Calculated properties

MgSiSeS₂ (Cmc2₁) was studied in HSE06, where its calculated least direct gap equals 3.20 eV and its calculated band gap with spin-orbit coupling equals 3.17 eV.
Within PBEsol, ThPd₆LaS₈ (Pm3̄) is found to have a density of 7.08 g/cm³ and a states at Fermi level of 0.29 per eV per atom.
the Ni₁₆Nb₆Ge₃As₄(011̄2) surface (R3̄m) (no spin) was studied in r2SCAN, where its surface energy equals 1.8 J/m2.
VAl₃O₆ (P1̄) was studied in r2SCAN+U, where its bulk modulus equals 246 GPa.
O vacancy in TlBa4InTa2O12 (P4/m) was studied in the study of a defect in HSE06 (with r2SCAN's lattice and size correction), where its defect's donor level by HSE06, below the conduction-band bottom equals 1.71 eV and its distance of the anion vacancy's deepest level from a band edge, by HSE06 equals 1.71 eV.
V₂Mn₃O₈ (P4₃32) was studied in r2SCAN+U, where its largest atomic moment equals 4.13 μB, its magnetisation equals 0.00 T and its lead of parallel spins over the best other order equals -11 meV per magnetic atom. Measurements on V2Mn3O8 (Cmce) find an ordered moment of 4 μB (for Mn, 3.04 K, neutron powder diffraction).
NbRhO₄ (Cmmm) was studied in HSE06, where its calculated least direct gap equals 0.77 eV.
BaHfB₂O₆ (R3̄) was studied in HSE06, where its calculated least direct gap equals 6.61 eV.